First-principles data

Compound & Symmetry & Case & lab value & Functional & Remark & Result \\
\hline
HgPbO₃ & No. 148 & - & - & GGA-PBEsol & - & formation energy per atom -0.7 eV/atom \\
Sr₂RuAlO₆ & No. 225 & neutral missing aluminum atom, 40-atom cell & - & r²SCAN & not the ground state; doubtful: the moment doesn't fit the electron count, so bands are partly filled on this k-mesh & net spin magnetic moment per cell 3.366 μB; maximum spin magnetic moment on a single atom 1.717 μB \\
RhPt₅Pd₄ & No. 123 & (110) face, 5.8 Å film & - & r²SCAN & - & calculated energy gap 0.0 eV \\
VMoB₂ & No. 26 & - & - & HSE & - & B0 323 GPa \\
Mg₃WRh₄ & No. 139 & (100) face, 10.9 Å film & - & GGA-PBEsol & - & work function Φ 4.4 eV \\
Ca₂Cu₃ZnGe₄ & No. 115 & neutral missing calcium atom, 30-atom cell & - & r²SCAN & - & average outward displacement of the defect's nearest neighbors -0.020 angstrom; largest host-atom relaxation distance 0.047 angstrom \\
MgAuCuO₄ & No. 74 & calcium dopant on a magnesium site, 1 in 4 & - & PET-MAD-S 1.6+D3(BJ) (machine-learned potential) & - & substitution energy E_sub -0.8 eV \\
cubic magnesium germanide & - & gallium dopant on a magnesium site, 1 in 32 & - & DSH & doubtful & net spin magnetic moment per cell 1 μB \\
Ca2CuGa3Al4 & P-4m2 & neutral Ga-on-Al antisite (site 1 of 3), 30-atom cell & - & HISS & - & electronic density of states near the Fermi level (within about 0.4 eV) 0.206 states/eV per atom \\
Sr₂Cu₂ZnO₂S₂ & No. 139 & chlorine dopant on a sulfur site, 25% Cl & undoped Sr2Cu2ZnO2S2 (I4/mmm): band gap = 2.7 eV & HSE & - & calculated maximum gap around the Fermi energy 1.246 eV; calculated highest occupied to lowest unoccupied eigenvalue gap 0.000 eV \\
Rh2O3(II)-type iron sesquioxide & No. 60 & (100) face, 10.3 Å film & Fe2O3 (R-3c): work function = 5.4 eV (average for clean surface) & GGA-PBEsol & doubtful & work function Φ 4.6 eV \\
Pb4S2SeTe & Pmm2 & I substituting for Te, 1 in 4 & - & HSE & - & calculated maximum gap around the Fermi energy 0.703 eV; calculated highest occupied to lowest unoccupied eigenvalue gap 0.000 eV \\